First-principles data

compound & space group & system & functional & V/N [Å3/atom] & observed \\
\hline
c-boron nitride & - & -3% uniaxial deformation along [110] & SevenNet-0 (machine-learned potential) & 5.8 & unstrained BN (F-43m): volume = 5.91 Å³/atom (diffraction) \\
cubic PtIn2 & Fm-3m & - & PBEsol & 21.6 & volume = 21.37 Å³/atom (diffraction) \\
GaBNP & P3m1 & +3% biaxial strain in the (0001) plane & r2SCAN & 12.5 & - \\
B2 LuAu & - & - & PET-OMAD-S (machine-learned potential) & 21.2 & volume = 21.35 Å³/atom (diffraction) \\